First-principles data

When the zirconium titanium nitride ZrTiN₂ in R-3m, rhombohedral ((0001) biaxial strain, ε = +2%) is calculated with GGA-PBEsol, the lattice constant a is 3.171 Å, the lattice constant c is 14.92 Å, the density is 6.409 g/cm³, the mean distance to the nearest neighbour is 2.193 Å, the shortest distance from Zr to its first shell of neighbours is 2.256 Å and the longest distance from Zr to its first shell of neighbours is 2.256 Å.
When Ti₂Sn intermetallic in P6₃/mmc, hexagonal (at 2.5 GPa) is calculated with GGA-PBE (remark: doubtful), the density of states within about 0.2 eV of the Fermi level is 0.570 states/eV per atom.
We ran GGA-PBEsol on a 2D slab of GeP (ε_biax = +0.5% in plane) and found that its ionization energy is 5.67 eV.
We ran GGA-PBEsol on SnSiC₂ in P-4m2, tetragonal ((100) biaxial strain, ε = -0.5%) and found that its volume is 12.8 Å³/atom.
Experimentally, MnTe (Fm-3m) has a volume of 26.73 Å³/atom (diffraction). We ran GGA-PBEsol on the manganese telluride MnTe in P6₃/mmc, hexagonal and found that its volume is 22.1 Å³/atom.
When MnCr2S4 (Fd-3m) is measured, a = 10.07 Å (spinel). We ran r²SCAN on spinel MnCr2S4 in Fd-3m (remark: not the ground state) and found that its density is 3.671 g/cm³, its mean distance to the nearest neighbour is 2.398 Å, its lattice constant a is 10.13 Å and its mean distance from the Mn site to its 4 nearest neighbours is 2.387 Å.
As measured, Al0.5In0.5N (alloy, wurtzite, P63mc) has an optical gap of 2.56 eV (film, sputtered on sapphire, degenerate n-type 10^20-10^21 cm-3, Burstein-Moss shifted). We ran GLLB-SC on the indium aluminum nitride InAlN₂ in Cm, monoclinic (under uniaxial strain of -0.75% in the [010] direction) and found that its computed band gap is 2.40 eV.
We ran GGA-PBEsol on ScNiBi intermetallic in F-43m, cubic (using the ScNiSb cell parameters) and found that its shear modulus (Hill average) is 70.73 GPa, its Young's modulus (Hill average) is 180.5 GPa, its elastic constant C11 is 240.4 GPa, its elastic constant C12 is 80.92 GPa and its elastic constant C44 is 65.28 GPa.
When AgGaSeTe in Cc, monoclinic ((001) biaxial strain, ε = +2.4%) is calculated with MACE-MPA-0 (machine-learned potential), the volume is 29.0 Å³/atom.
We ran GGA-PBE on GaNbTe2 in P-3m1 and found that its volume is 25.2 Å³/atom.
We ran r²SCAN on the cadmium vanadium chromium oxide CdVCrO₄ in Cmcm, orthorhombic and found that its largest spin moment on one atom is 3.730 μB.
When Rb2GeS3 in C2/m is calculated with HSE06@PBE, the computed band gap is 3.31 eV.
We ran r²SCAN on the hafnium tin oxide Hf₂SnO₆ in P-3m1, trigonal and found that its formation energy is -3.10 eV/atom.
We ran GGA-PBEsol on Cd₂AsBr in P3m1, trigonal and found that its lowest optical phonon at the zone centre (negative if imaginary) is 30.74 cm⁻¹.
We ran SCAN on PtNi₃GeSi₃ in Pm, monoclinic (remark: doubtful: it includes the strain energy of another functional's geometry) and found that its formation energy is -0.54 eV/atom.
We ran PET-OMat-S (machine-learned potential) on TiNbRu₄Al₂ intermetallic in P4/mmm, tetragonal and found that its shear modulus (Hill average) is 97.49 GPa, its Young's modulus (Hill average) is 253.8 GPa, its elastic constant C11 is 342.7 GPa, its elastic constant C12 is 150.2 GPa, its elastic constant C13 is 145.5 GPa and its elastic constant C33 is 349.1 GPa.